DFT results

SrNi2Cu3 (P6/mmm) by HSE06 -> computed band gap 0.00 eV
LaNi₂Sn (R-3m, #166) by vdW-DF-C09 -> computed band gap 0.00 eV
Pd₃InCu₂ (P-3m1, #164) by HSEsol+SOC -> computed band gap 0.00 eV
Ti₃Fe₂Pd (P4/mmm, #123) by HSEsol -> computed band gap 0.00 eV
spinel cadmium indium oxide by LDA -> computed band gap 0.94 eV
LaRu₂Si₂N (I4/mmm, #139), uniaxial [110] strain of -1.5% by HSE12s -> computed band gap 0.00 eV
K2MgGeSe4 (I-42m), +2.4% biaxial strain in the (110) plane by RS-DDH -> computed band gap 3.38 eV
NiCr₂SnO₆ (R3, #146) by HISS -> computed band gap 5.56 eV
Au₂In (Cmc2₁, #36) by HISS (remark: doubtful: it relaxed to a cell whose proportions differ from the given one's by over 8%) -> computed band gap 0.00 eV
KBiSeTe (R3m, #160) by HSEsol -> computed band gap 1.72 eV
V2In (I4/mmm), -2% biaxial strain in the (001) plane by HSE06 -> computed band gap 0.00 eV
Ag₂Te (disilver telluride) (Cmcm, #63) by r2SCAN -> computed band gap 0.55 eV [expt.: Ag2Te (P21/c): band gap = 0.06 eV]
Be₂Sn₂PAs₃ (C2, #5), biaxial ε_∥ = +3%, (001) plane by DSH -> computed band gap 1.34 eV
Mo3S4Se2 (P3m1) by HSE06 -> computed band gap 0.00 eV
Pb₇Ge₉ (P3m1, #156) by LDA -> computed band gap 0.00 eV
K₂Sb₂SSe₃ (P1, #1) by GAM -> computed band gap 1.36 eV
Li2YO6I (R-3), at 4 GPa by mBEEF -> computed band gap 3.80 eV
BaAgGaGe₂ (I-4m2, #119) by rev-vdW-DF2 -> computed band gap 0.00 eV
Zr3VRu4 (Im-3m) by PBEsol -> computed band gap 0.00 eV
K₃HF₂ (Immm, #71) by EV93 -> computed band gap 5.05 eV
NiAs-type IrSn (P63/mmc), +0.5% biaxial strain in the (11-20) plane by PBEsol -> computed band gap 0.00 eV
BaBeSiO₄ (Cm, #8) by r2SCAN -> computed band gap 5.21 eV
As₅P₃ (P3m1, #156), [11-20] axis strained by +3%, remaining dimensions unchanged by r2SCAN+rVV10 -> computed band gap 0.00 eV
SrNiSn3 (Fmm2) by PBEsol+DMFT -> computed band gap 0.00 eV [expt.: SrNiSn3 (I4mm): band gap = 0 eV (a metal, no gap)]